## KF (space group Fm-3m)
HSE06@PBE results
theoretical band gap E_g: 8.4 eV
experiment: band gap 10.7 eV (rocksalt)

## tiemannite (mercury(II) selenide), at 2 GPa
r²SCAN results
theoretical band gap E_g: 0.0 eV
experiment: HgSe (F-43m) at ambient pressure: band gap 0.0 eV (zero-gap material)

## Hf2TaC2N (space group P-3m1)
SevenNet-l3i5 (machine-learned potential) results
remark: without LO-TO splitting
ω_max(Γ): 605 cm-1

## Zr2AlN (space group P63/mmc)
r²SCAN results
intrinsic resistivity at 300 K: 25 μΩ-cm

## face-centered cubic platinum, +3.6% shear strain between [110] and [001]
r²SCAN results
electronic DOS in a window of about ±0.2 eV centered on the Fermi energy: 1.683 states/eV per atom
Fermi velocity averaged over the Fermi surface: 4.366 10⁵ m/s
direction-averaged Drude plasma frequency: 8.858 eV
orientation-averaged ρλ product: 3.766 10⁻¹⁶ Ω m²
strain energy per atom: 3.572 meV/atom
tangential stress: 2.393 GPa
experiment: unstrained Pt (Fm-3m): plasma energy 5.15 eV (Drude fit by eye to infrared optical constants)

## TiPtSi (space group F-43m)
PBEsol results
formation energy from the elements: -1.0 eV per atom

## cubic cadmium(II) telluride, +0.5% biaxial strain in the (001) plane
LDA results
cell volume per atom: 33 Å^3/atom
experiment: unstrained CdTe (F-43m): volume 34.01 Å³/atom (diffraction)

## wurtzite cadmium monosulfide (space group P63mc), at 3 GPa
PET-OMAD-S (machine-learned potential) results
elastic tensor component C44: 12.12 GPa
isotropic Poisson ratio (VRH): 0.411
longitudinal wave velocity of the polycrystalline aggregate: 4.263 km/s
S-wave velocity of the polycrystalline material: 1.660 km/s
elastic Debye temperature θ_D: 195.1 K
experiment: CdS (P63mc) at ambient pressure: longitudinal speed of sound 4.5 km/s (single crystal, 300 K, piezoelectrically active mode), transverse speed of sound 1.8 km/s (300 K); CdS (hexagonal, P63mc) at ambient pressure: Poisson's ratio 0.38 (polycrystal, 293 K); CdS (wurtzite, P63mc) at ambient pressure: C44 15.04 GPa, Debye temperature 219 K (0 K)